## NiTa₂Se₇ (space group No. 12)
r2SCAN+rVV10 results
volume per atom: 21.6 Å³ per atom

## FeCoAs2 (space group Pmc21)
DFT (r2SCAN) results
current spin polarization along the optimal direction: 0.0 %
max. AM spin splitting: 0.00 eV
mean altermagnetic spin-splitting energy ⟨ΔE⟩: 0.000 eV
energy of the lowest non-altermagnetic order relative to the lowest altermagnetic order: -20.0 meV per magnetic atom

## CaRh₂Ge₂ (space group No. 139)
DFT (r2SCAN) results
K0: 113 GPa

## thallium tetrafluoroaluminate (space group No. 127)
DFT (r2SCAN) results
volume per atom: 13.7 Å³ per atom
expt.: TlAlF4 (P4/mmm): volume = 13.87 Å³/atom (diffraction)

## Co2VGa (space group Fm-3m)
DFT (r2SCAN) results
computed E_gap: 0.00 eV

## CuI (space group C2/m)
hybrid DFT (HSE06) results
computed direct band gap: 0.51 eV
expt.: CuI (γ, cubic, F-43m): band gap = 3.12 eV (direct, at low temperature)

## Li₂BeB (space group No. 216)
DFT (PBE) results
magnetic moment per atom: 0.00 Bohr magnetons per atom

## La₂Ni₂O₅ (space group No. 55)
DFT (r2SCAN) results
volume per atom: 12.4 Å³ per atom